First-principles data

Pt$_{2}$ZnSe$_{3}$ (#164) | DFT (r2SCAN) | density of states within about 0.4 eV of the Fermi energy 0.131 states/eV per atom
rock salt HfC (#225), strained +3.38% in shear between [001] and [110] | PET-MAD-S 1.6 (machine-learned potential) (remark: without LO-TO splitting) | highest Γ-point phonon frequency 421 1/cm
MnCoPt$_{2}$ (#47) | DFT-PBEsol | density of states within about 0.4 eV of the Fermi energy 1.008 states/eV per atom | largest single-site spin moment (m$_{max}$) 3.337 μ_B
tetragonal BaC$_{2}$ (#139) | CHGNet 0.3.0 (machine-learned potential) | frequency of the lowest Γ-point optical mode (negative values denote imaginary frequencies) 123.6 1/cm
RuCoNi$_{2}$ (#216) | AM05 | density of states within about 0.2 eV of the Fermi energy 1.756 states/eV per atom | mean Fermi speed 1.513 10⁵ m/s | spin polarization around the Fermi energy 4.39 % | largest single-site spin moment (m$_{max}$) 1.640 μ_B
α-BeSO$_{4}$, uniaxial strain ε = -3% along [110] | MACE-MPA-0 (machine-learned potential) | strain-induced change in total energy 1.667 meV per atom | uniaxial stress σ (positive in tension) -1.377 GPa
RuPdGe (P4/nmm), +3% biaxial strain in the (001) plane | TPSS | net magnetization 0.16 Bohr magnetons per atom
TaNbC$_{2}$ (#187), ε$_{biax}$ = -0.8% in the (0001) plane | DFT (LDA) | atomic volume 12.5 A^3/atom
Sc$_{3}$Ga$_{3}$AlN$_{7}$ (#8) | DFT (r2SCAN) | theoretical density 5.434 g/cm^3 | average distance from each atom to its closest neighbor 2.092 Å | lattice constant a 13.34 Å | b lattice parameter 3.082 Å | cell parameter along the c axis 7.512 Å | β (conventional cell) 111.8 degrees
Ti$_{4}$Si$_{3}$Ge (#65), strained +3.6% in shear between [010] and [001] | DFT (LDA) | average distance from each atom to its closest neighbor 2.587 Å | shortest Si nearest-neighbour distance 2.563 Å | longest center-to-vertex distance in the Si coordination polyhedron 2.872 Å
SnSi3C4 (Pmm2) | PET-MAD-S 1.6 (machine-learned potential) | bulk modulus B$_{0}$ 192 GPa
ZrTa$_{3}$Si$_{4}$ (#25), 4.5 GPa | DFT-PBEsol | longest center-to-vertex distance in the Ta coordination polyhedron 2.944 Å | relative volume variation -3.959 %
rutile CrO2 (P42/mnm) | SevenNet-0 (machine-learned potential) | atomic volume 10.0 A^3/atom; vs expt.: volume 9.50 Å³/atom (diffraction)
ZrSiO$_{4}$ (#119) | DFT-PBE | atomic volume 11.7 A^3/atom; vs expt.: ZrSiO4 (I41/amd): volume 10.86 Å³/atom (diffraction)
InAlS$_{3}$ (#194) | DFT-PBE | bulk modulus B$_{0}$ 78 GPa
K$_{2}$ZrMoO$_{6}$ (#123), 6 GPa | DFT (r2SCAN) | density of states within about 0.2 eV of the Fermi energy 0.107 states/eV per atom
NiAuSn8 (C222), +1% biaxial strain in the (001) plane | DFT (LDA) | lattice constant a 6.400 Å | b lattice parameter 11.45 Å | cell parameter along the c axis 6.324 Å | theoretical density 8.636 g/cm^3 | average distance from each atom to its closest neighbor 2.695 Å | shortest Ni nearest-neighbour distance 2.678 Å
AlB$_{3}$N$_{4}$ (#44), 1 GPa | r²SCAN+rVV10 | calculated direct gap E$_{g}$,dir 3.248 eV
Ruddlesden-Popper Sr$_{2}$ZrO$_{4}$, uniaxial strain ε = +0.5% along [110] | SevenNet-l3i5 (machine-learned potential) | atomic volume 16.0 A^3/atom
ZnGeBr5Cl, sheet | PBE+D3 (remark: doubtful) | ionization potential 6.94 eV
CrPt$_{2}$CoO$_{4}$ (#12), ε$_{biax}$ = +0.75% in the (001) plane | SevenNet-0 (machine-learned potential) (remark: doubtful: it relaxed to a cell whose proportions differ from the given one's by over 8%) | strain-induced change in total energy 0.875 meV per atom | ⟨σ$_{∥}$⟩ (tension positive) 1.551 GPa
AgZnH$_{2}$ (#123) | DFT (r2SCAN) | lattice constant a 3.316 Å | cell parameter along the c axis 4.191 Å | theoretical density 6.316 g/cm^3 | average distance from each atom to its closest neighbor 1.911 Å
rhombohedral GeTe | DFT-PBEsol | atomic volume 26.1 A^3/atom; vs expt.: GeTe (Fm-3m): volume 27.27 Å³/atom (diffraction)
PtS$_{2}$ (#164), ε$_{biax}$ = +1.6% in the (0001) plane | r²SCAN+D3(BJ)-ATM (remark: doubtful: it relaxed to a cell whose proportions differ from the given one's by over 8%) | atomic volume 18.9 A^3/atom; vs expt.: unstrained PtS2 (P-3m1): volume 18.26 Å³/atom (diffraction)
ZnTlGaO$_{4}$ (#160), uniaxial strain ε = +2% along [11$\bar{2}$0] | DFT-PBE | atomic volume 12.8 A^3/atom
ZnSiN$_{2}$ (#14), ε$_{biax}$ = -1% in the (001) plane | DFT-PBE | electron band mass 0.32 m_0
LuSi$_{2}$TaO$_{8}$ (#119) | DFT (LDA) | enthalpy of formation -3.38 eV/atom
YInSc$_{2}$Al$_{2}$N$_{6}$ (#5), uniaxial strain ε = +1.6% along [010] | DFT-PBE | longest center-to-vertex distance in the In coordination polyhedron 2.423 Å | average transverse strain -0.373 %
LaFe2Si2 (I4/mmm) | DFT-PBE | density of states within about 0.2 eV of the Fermi energy 0.731 states/eV per atom | unscreened plasma energy averaged over polarisation directions 3.314 eV | intraband plasma frequency ω$_{p}$ (E ∥ ab) 2.613 eV | c-axis unscreened plasma energy 4.393 eV | mean ρ$_{0}$ × λ over crystal directions 15.73 10⁻¹⁶ Ω m² | basal-plane ρλ 24.52 10⁻¹⁶ Ω m²
FePtNi (#156), ε$_{biax}$ = +2% in the (0001) plane | EAM (force field) | strain-induced change in total energy 9.183 meV per atom | ⟨σ$_{∥}$⟩ (tension positive) 5.845 GPa
NiRu (#221), 1.5 GPa | DFT-PBE | atomic volume 12.3 A^3/atom
CdAlS2Cl (P2/m), at 3 GPa | DFT (r2SCAN) | lattice constant a 4.186 Å | b lattice parameter 3.416 Å | cell parameter along the c axis 7.693 Å | theoretical density 3.676 g/cm^3 | average distance from each atom to its closest neighbor 2.418 Å | shortest S nearest-neighbour distance 2.295 Å